| Formula | Symmetry | Case | Functional | Remark | Result | experiment |
|---|---|---|---|---|---|---|
| Pb5Sb | R32 | - | DFT-PBE | - | volume per atom 31.0 Å3/atom | - |
| orthorhombic cobalt boride (CoB) | No. 62 | uniaxially strained by -1.2% along [100] | SevenNet-l3i5 (machine-learned potential) | - | volume per atom 7.7 Å3/atom | unstrained CoB (Pnma): volume 7.86 Å³/atom (diffraction) |
| rhombohedral bismuth titanium oxide (BiTiO3) | No. 160 | - | DFT-r2SCAN | doubtful: it includes the strain energy of another functional's geometry | enthalpy of formation -2.18 eV per atom | - |
| ZrPbS | P4/nmm | -4.5% biaxial strain in the (001) plane | DFT-PBEsol | - | electronic density of states at the Fermi level N(E_F) 0.411 states/eV per atom; elastic strain energy 72.30 meV atom⁻¹; ⟨σ_∥⟩ (tension positive) -13.39 GPa | - |
| orthorhombic intermetallic SrInPb | No. 62 | - | PBE+D3(BJ) | - | enthalpy of formation -0.44 eV per atom | - |
| monoclinic potassium copper cobalt fluoride (KCu2CoF7) | No. 15 | - | PBE+U | - | cell parameter a 12.51 Å; lattice constant b 7.317 Å; lattice parameter c 7.733 Å; conventional unit cell angle β 118.3 deg | - |
| cubic intermetallic CoGa4 | No. 229 | - | DFT (LDA) | - | enthalpy of formation -0.14 eV per atom | - |
| trigonal K2Sb2ZrS6 | No. 147 | - | DFT-r2SCAN | - | calculated energy gap 1.79 eV | - |
| monoclinic KSbS2 | No. 15 | +1.12% shear deformation between [001] and [010] | DFT-PBE | - | electron effective mass 0.49 mₑ | - |
| orthorhombic calcium vanadium oxide (Ca2V2O5) | No. 55 | uniaxially strained by -1.2% along [100] | DFT-PBE | not the ground state | volume per atom 11.9 Å3/atom | - |
| cubic intermetallic MnFeCoGa | No. 216 | - | optB88-vdW | - | enthalpy of formation -0.14 eV per atom | - |
| α-WO3 | No. 130 | +2.4% equibiaxial strain in (001) | MACE-MPA-0 (machine-learned potential) | doubtful | volume per atom 14.9 Å3/atom | unstrained WO3 (P4/ncc): volume 13.74 Å³/atom (diffraction) |
| WMoO6 | P4cc | -0.5% biaxial strain in the (100) plane | PBE0@PBE | - | calculated energy gap 3.08 eV | - |
| rhombohedral cesium lithium bismuth oxide (CsLi6BiO6) | No. 166 | - | PBE0@PBE | - | calculated energy gap 3.68 eV | - |
| orthorhombic Zr2TiSiO8 | No. 65 | - | rigid-ion Morse (force field) | - | arithmetic mean of the Voigt and Reuss shear moduli 123.0 GPa; E_VRH 319.7 GPa; Poisson's ratio (Voigt–Reuss–Hill average) 0.300; polycrystalline longitudinal elastic wave velocity v_l 9.426 km s⁻¹; transverse elastic wave velocity in the polycrystal 5.040 km s⁻¹; Debye temperature from elastic constants 752.6 K | - |
| tetragonal tungsten selenide (WSe3) | No. 127 | - | DFT (LDA) | - | enthalpy of formation 0.17 eV per atom | - |